First-principles data

cubic KBr(100)/hexagonal CdSe(11-20) heterojunction | r²SCAN+rVV10 with HSE06 band edges | E_v(film) - E_v(substrate): -1.13 eV | E_c(film) - E_c(substrate): 2.93 eV
cubic NaF(100)/SiO2(110) [I-42d] interface | r²SCAN+rVV10 | shortest film–substrate distance: 1.62 angstrom
cubic MgHf3N (#221) | r2SCAN meta-GGA | net magnetic moment μ: 0.00 μ_B/atom
Zn0.5Cd0.5Se/MgS0.4375Se0.5625 on Zn0.625Cd0.375Se(001) | HSE06 with spin–orbit coupling | E_c(second layer) - E_c(first layer): 0.978 eV | E_v(first layer) - E_v(second layer): 1.06 eV | calculated band gap of the first layer: 1.74 eV | calculated band gap of the second layer: 3.79 eV
P4/nmm BiOI(001) on Pnma Sb2Se3(100) | r²SCAN+rVV10 | work per unit area to separate the interface into two free surfaces: 0.218 J/m^2 | shortest film–substrate distance: 3.75 angstrom | interface dipole potential: 0.00758 eV
γ-AgI(100)/cubic ScAuSn(100) interface, lattice match 3 | r²SCAN+rVV10 | work per unit area to separate the interface into two free surfaces: 1.10 J/m^2 | shortest film–substrate distance: 2.76 angstrom | interface dipole potential: -0.0376 eV
cubic CdF2(110)/cubic MgSe2(110) heterojunction | r²SCAN+rVV10 with HSE06 band edges | E_v(film) - E_v(substrate): -4.91 eV | E_c(film) - E_c(substrate): -2.35 eV
Fm-3m SrTe(100) on P-3m1 BaMg2Bi2(10-11) | r²SCAN+rVV10 with HSE06 band edges | E_v(film) - E_v(substrate): -1.58 eV | E_c(film) - E_c(substrate): 0.0460 eV
cubic BaF2(110)/cubic InP(110) heterojunction | r²SCAN+rVV10 with HSE06 band edges | E_v(film) - E_v(substrate): -5.31 eV | E_c(film) - E_c(substrate): 2.14 eV
hexagonal Nb5GaSn3 (#193) | r2SCAN meta-GGA | bulk elastic modulus: 160 GPa
Ir(111)/SiO2(0001) (quartz type) | r²SCAN+rVV10 with HSE06 band edges | electron Schottky barrier: 3.43 eV
fcc Ag(110)/Td-WTe2(001) interface, lattice match 2 | r²SCAN+rVV10 | work per unit area to separate the interface into two free surfaces: 0.880 J/m^2 | shortest film–substrate distance: 2.73 angstrom | work function difference (film minus the substrate): -0.426 eV
hexagonal Zr3Al3C5(0001)/cubic BaSnO3(100) interface | r²SCAN+rVV10 | shortest film–substrate distance: 1.80 angstrom | interface dipole potential: -0.433 eV
tetragonal Nb2CoB2 (#127) | r2SCAN meta-GGA | maximum local magnetic moment: 1.70 μB | net magnetization: 0.42 T | spin polarization ratio at the Fermi energy (absolute value): 6 % | E(lowest non-FM order) − E(FM): 18 meV per magnetic atom
Fm-3m Ir(100) on I4/mmm Ba2PbO4(001) | r²SCAN+rVV10 (remark: this method failed a lab check: work of separation) | work per unit area to separate the interface into two free surfaces: 1.72 J/m^2
olivine-type BeAl2O4(100)/orthorhombic Bi2TeO6(110) heterojunction | r²SCAN+rVV10 with HSE06 band edges | E_v(film) - E_v(substrate): 0.125 eV | E_c(film) - E_c(substrate): 5.57 eV
cubic Ge(110)/pyrochlore Gd2Ti2O7(110) interface | r²SCAN+rVV10 | work per unit area to separate the interface into two free surfaces: 0.808 J/m^2 | shortest film–substrate distance: 1.90 angstrom | interface dipole potential: 1.34 eV
Amm2 KNbO3(010) on P21/c SrNb2O6(010) | r²SCAN+rVV10 | work per unit area to separate the interface into two free surfaces: 1.80 J/m^2 | shortest film–substrate distance: 1.91 angstrom | interface dipole potential: -1.66 eV
orthorhombic SiSe2(010)/cubic ScNiBi(110) interface | r²SCAN+rVV10 | work per unit area to separate the interface into two free surfaces: 0.863 J/m^2 | shortest film–substrate distance: 2.36 angstrom | interface dipole potential: 0.784 eV
orthorhombic TiSi(210)/cubic BeS(110) interface | r²SCAN+rVV10 (remark: this method failed a lab check: work of separation) | work per unit area to separate the interface into two free surfaces: 0.778 J/m^2
fcc Al(111)/TiO2(100) [P42/mnm] interface | r²SCAN+rVV10 | shortest film–substrate distance: 1.80 angstrom | interface dipole potential: -1.37 eV
C49-TiSi2 on BeTe(001) | r2SCAN meta-GGA | interface energy E_int: 0.531 J/m^2
TaSi2 in contact with BeTe(110) | r2SCAN meta-GGA | interface energy E_int: 1.53 J/m^2
orthorhombic nickel monosilicide (#62) | r2SCAN meta-GGA | bulk elastic modulus: 181 GPa; vs measured: bulk modulus = 165 GPa (powder, 300 K, synchrotron X-ray diffraction in a diamond anvil cell)
rhombohedral BaNiF6(10-10)/sillenite Bi12GeO20(100) interface | r²SCAN+rVV10 | work per unit area to separate the interface into two free surfaces: 0.524 J/m^2 | shortest film–substrate distance: 2.40 angstrom | interface dipole potential: 2.74 eV
rhombohedral La2CBr (#166) | r²SCAN+rVV10 | heat of formation: -1.12 eV/atom
hexagonal NbSe2(0001)/orthorhombic TlF3(010) interface | r²SCAN+rVV10 | shortest film–substrate distance: 2.90 angstrom | interface dipole potential: -1.84 eV
cubic RbF(100)/monoclinic Al2O3(100) heterojunction | r²SCAN+rVV10 with HSE06 band edges | E_v(film) - E_v(substrate): -2.26 eV | E_c(film) - E_c(substrate): -1.16 eV
P42/nmc HfO2(001) on Pnna GeAsSe(001) | r²SCAN+rVV10 | work per unit area to separate the interface into two free surfaces: 0.488 J/m^2 | shortest film–substrate distance: 2.99 angstrom | interface dipole potential: 0.779 eV
interface of In0.6875Ga0.3125As with In0.125Al0.8125Ga0.0625As0.4375Sb0.5625, coherently strained to (001)-oriented In0.75Al0.25As | HSE06 with spin–orbit coupling | E_c(second layer) - E_c(first layer): 1.18 eV | E_v(first layer) - E_v(second layer): -0.0764 eV | calculated band gap of the first layer: 0.405 eV | calculated band gap of the second layer: 1.51 eV
monoclinic YBiHf2O8 (#3) | DFT (PBEsol) | heat of formation: -2.78 eV/atom
Nb(110) on HfN(110) (rock salt structure) | r²SCAN+rVV10 | reversible work per unit area to separate the interface into two free surfaces: 3.80 J/m^2 | work of adhesion (lesser of the work of separation and twice the metal surface energy): 3.80 J/m^2 | angle of contact: 57.7 ° | equilibrium interface separation d_eq: 1.99 angstrom